PtFe intermetallic (space group Pm-3m); DFT (PBE) (remark: not the ground state); magnetization M: 1.72 μ_B/atom [experiment: PtFe (L1_0, P4/mmm): saturation moment per atom = 1.7 μB (approximate value, magnetometry)]
PbBiFeTiO6 (space group Imm2), -1% biaxial strain in the (100) plane; r2SCAN meta-GGA; magnetization M: 0.50 μ_B/atom
AuCu3Sn4 intermetallic (space group C2/m), under biaxial strain of -0.75% in the (001) plane; DFT (PBEsol); electronic density of states near the Fermi level (within about 0.2 eV): 0.313 states/eV per atom; energy relative to the unstrained structure: 1.138 meV atom⁻¹
Ca3H2I4 (space group I4/mmm), at 6 GPa; r2SCAN meta-GGA; average volume per atom: 30.7 A^3/atom
InGa2As3 (indium gallium arsenide) (space group Imm2), under biaxial strain of +1% in the (010) plane, other dimensions fixed; MACE-MPA-0 (machine-learned potential); min. optical phonon freq. at Γ (imag. as negative): 60.64 1/cm
SSeW (space group P3m1); optB88-vdW; theoretical electronic band gap: 0.42 eV [experiment: SSeW (P3m1): optical gap = 1.84 eV (film, 1 layer, photoluminescence band centre)]
F8PTa (space group Cmmm); r2SCAN meta-GGA (remark: doubtful); electron band mass: 6.83 m0
ordered TiS0.5Se1.5, freestanding sheet; DFT (PBE) (remark: doubtful: it includes the strain energy of another functional's geometry); E_f: -1.16 eV per atom
AsGaInP (space group P-4m2), under biaxial strain of -3.6% in the (110) plane, other dimensions fixed; TASK; theoretical minimum direct band gap: 1.727 eV
PdSSe (space group P2_1/c); rVV10; average volume per atom: 21.3 A^3/atom
Mo6InS8 (space group R-3); GFN1-xTB (tight binding); theoretical electronic band gap: 0.00 eV
GaAlN2 (space group P3m1), -0.75% uniaxial strain along [0001]; DFT (PBE); energy relative to the unstrained structure: 0.676 meV atom⁻¹; σ (uniaxial, tension positive): -2.496 GPa
AsCd2I (space group P3m1); r2SCAN+rVV10; average volume per atom: 33.2 A^3/atom
B2 BrTl; DFT (PBEsol); theoretical minimum direct band gap: 1.589 eV [experiment: smallest direct gap = 3.02 eV]
Cl3HRb4 (space group P4/mmm), under biaxial strain of -1% in the (100) plane; DFT (PBE); average volume per atom: 35.2 A^3/atom
In2GaAlP4 (indium gallium aluminum phosphide) (space group I-4); DFT (PBEsol); average volume per atom: 22.6 A^3/atom